{"formula": "Ta2IrAl3", "sg": "P63/mmc", "xc": "r2SCAN+SOC", "electronic density of states near the Fermi level (within about 0.4 eV) [states/eV per atom]": 0.497}
{"formula": "MgCd2ZnS4", "sg": "R3m", "xc": "HISS", "theoretical min. direct gap [eV]": 3.038, "hole effective mass (harmonic mean over directions) [m₀]": 0.532}
{"formula": "β-KSiH3", "sg": "Pnma", "case": "Ga substituting for Si, 1 in 8", "xc": "MS0", "remark": "doubtful", "theoretical width of the largest electronic gap close to EF [eV]": 1.140}
{"formula": "LuPtAl(010)", "sg": "Pnma, no. 62", "case": "8.7 Å thick layer", "xc": "r2SCAN meta-GGA", "mean nearest-neighbour (NN) spacing [angstrom]": 2.625, "vertical distance between the film's topmost and bottommost nuclei [angstrom]": 6.564, "shortest interatomic distance d_min [angstrom]": 2.502}
{"formula": "Fe₆Ga(0001)", "sg": "R3̄m, no. 166", "case": "5.7 Å thick layer", "xc": "HSE06 hybrid DFT", "remark": "doubtful: the cells may be in different spin or electronic states, so their differences needn't come from the stated change", "WF [eV]": 3.71}
{"formula": "Ti₅Co₃", "sg": "P4/mmm, no. 123", "case": "Pd_Co defect (13-fold site), 1 of 12 replaced", "xc": "MACE-MPA-0 (machine-learned potential)", "energy of substitution [eV]": 0.05}
{"formula": "ordered Ca₂NBr₀.₅I₀.₅", "sg": "R3̄m, no. 166", "case": "Cl_Br defect, 1 of 4 replaced", "xc": "DFT (PBEsol)", "theoretical width of the largest electronic gap close to EF [eV]": 2.173, "theoretical energy gap between occupied and unoccupied states [eV]": 2.173}
{"formula": "Pt₂Ni₃B₂", "sg": "C2/m, no. 12", "case": "neutral V_B defect, 35-atom supercell, elemental reference states", "xc": "HSE06 hybrid DFT", "remark": "doubtful: it includes the strain energy of another functional's geometry", "formation enthalpy [eV]": 1.54}
{"formula": "Mg2La3Ga9", "sg": "C2/m", "case": "neutral Mg interstitial, 28-atom cell", "xc": "HSE06 hybrid DFT", "electronic density of states near the Fermi level (within about 0.4 eV) [states/eV per atom]": 0.252}
{"formula": "ScTiIrNi(110)", "sg": "F4̄3m, no. 216", "case": "6.6 Å thick layer", "xc": "HISS+SOC", "theoretical energy band gap [eV]": 0.00}
{"formula": "Mg₃Au₂Zn₂(100)", "sg": "Cmmm, no. 65", "case": "10.1 Å thick layer", "xc": "HSE06 hybrid DFT", "remark": "doubtful", "electronic density of states near the Fermi level (within about 0.2 eV) [states/eV per atom]": 0.370}
{"formula": "ordered MoS₀.₂₅Se₀.₂₅Te₁.₅", "sg": "P1, no. 1", "case": "Sc_Mo defect (site 2 of 4), 1 of 16 replaced", "xc": "BEEF-vdW", "remark": "doubtful: the moment doesn't fit the electron count, so bands are partly filled on this k-mesh", "net magnetic moment of the simulation cell (spin only) [μB]": 0.750, "max. atomic spin moment ms [μB]": 0.219}
{"formula": "ordered GeSe₀.₅Te₀.₅", "sg": "Pmc2₁, no. 26", "case": "two-dimensional crystal, 2 ML", "xc": "MS2", "remark": "doubtful", "electron affinity (EA) [eV]": 3.62}
{"formula": "ordered GaP₀.₈Sb₀.₂", "sg": "I4̄, no. 82", "xc": "PET-OMAD-S+D3(BJ) (machine-learned potential)", "remark": "without LO-TO splitting", "highest optical phonon frequency at Γ [cm^-1]": 386}
{"formula": "yttrium orthoaluminate (YAlO₃)", "sg": "Pnma, no. 62", "case": "Cd_Y defect, 1 of 8 replaced", "xc": "r2SCAN meta-GGA", "energy of substitution [eV]": 8.64}
{"formula": "Rh2O3(II)-type gallium(III) oxide(100)", "case": "11.0 Å thick layer", "xc": "HSE06 hybrid DFT", "theoretical min. direct gap [eV]": 4.096, "experiment": "bulk Ga2O3 (β, C2/m): smallest direct gap 4.9 eV (ARPES)"}
{"formula": "Rb2AgBr3Cl", "sg": "Amm2", "case": "Se substituting for Cl, 25% Se", "xc": "DFT (PBEsol)", "electronic density of states near the Fermi level (within about 0.4 eV) [states/eV per atom]": 0.362}
{"formula": "ordered SrS₀.₂₅Te₀.₆₂₅Se₀.₁₂₅", "sg": "Immm, no. 71", "xc": "MACE-MPA-0+D3(BJ) (machine-learned potential)", "isotropic aggregate VS [km/s]": 2.340, "Debye temperature from elastic constants [K]": 240.3}
{"formula": "Ti₈Al₄C₃N", "sg": "P2/m, no. 10", "case": "neutral V_Al defect (site 2 of 2), 32-atom supercell, elemental reference states", "xc": "DFT (PBEsol)", "formation enthalpy [eV]": 3.15}
{"formula": "AuNi₃Sn₃(010)", "sg": "Cm, no. 8", "case": "6.0 Å thick layer", "xc": "r2SCAN+rVV10", "electronic density of states near the Fermi level (within about 0.2 eV) [states/eV per atom]": 0.630}
{"formula": "Sc₆WSb₂", "sg": "P31m, no. 157", "xc": "r2SCAN meta-GGA", "cell parameter a [angstrom]": 7.607, "c lattice constant [angstrom]": 4.122}
{"formula": "Sn2TiO4", "sg": "P42/mbc", "case": "P substituting for Sn, 1 in 8", "xc": "DFT (PBEsol)", "remark": "doubtful: the cells may be in different spin or electronic states, so their differences needn't come from the stated change", "theoretical width of the largest electronic gap close to EF [eV]": 0.659, "experiment": "Sn2TiO4 (P42/mbc): optical gap 1.5 eV (roughly, the onset of the photovoltage, at an unstated temperature, by surface photovoltage spectroscopy, on a powder)"}
{"formula": "YAgSe₂", "sg": "P4̄2₁m, no. 113", "xc": "DFT (PBEsol)", "ΔHf [eV atom⁻¹]": -1.23}
{"formula": "tetragonal diiron boride", "case": "Au_Fe defect, 1 of 16 replaced", "xc": "DFT (PBEsol)", "energy of substitution [eV]": 2.38}